Tl3Cl2I (space group P-6m2, hexagonal)
functional: DFT-PBE
bulk modulus K: 17 GPa

zinc-blende GaAs(110) slab (space group F-43m, cubic), thickness t = 8.0 Å
functional: LAK
theoretical minimum direct band gap: 1.829 eV
measured: bulk GaAs (F-43m): band gap = 1.51 eV (77 K, photoluminescence peak)

rock-salt MgSe (space group Fm-3m, cubic)
functional: DFT-r2SCAN
lattice parameter a: 5.464 Å
measured: a = 5.46 Å (rock salt, 300 K, X-ray diffraction)

Cu2S, (001) film, about 8 Å thick, with Au for the outermost Cu
functional: DFT-PBEsol
E_vac − E_CBM: 3.90 eV

AlAg (space group P4/mmm, tetragonal)
functional: EAM (force field)
V/N: 16.7 Å^3/atom
measured: AlAg (R-3m): volume = 17.18 Å³/atom (diffraction)

rock-salt PbSe (space group Fm-3m)
functional: DFT-HSE06
theoretical minimum direct band gap: 0.715 eV
measured: smallest direct gap = 0.29 eV (rocksalt, 300 K)

ScAlBr4Cl2 (space group P-1, triclinic)
functional: PET-OMat-S (machine-learned potential)
VRH shear modulus G: 20.56 GPa
Hill-averaged Young's modulus: 48.02 GPa
highest phonon frequency at q = 0 for the cell used in the calculation: 304.6 cm⁻¹
energy relative to the composition-weighted average of ScAlCl6 and ScAlBr6 in their R-3 forms: 7.356 meV atom⁻¹

In3Al2P5 (space group Cm), neutral Al vacancy (site 1 of 2), 30-atom cell
functional: PBE+D3
remark: doubtful: the moment doesn't fit the electron count, so bands are partly filled on this k-mesh
total spin magnetic moment of the cell: 1.579 Bohr magnetons
largest on-site spin moment: 0.508 Bohr magnetons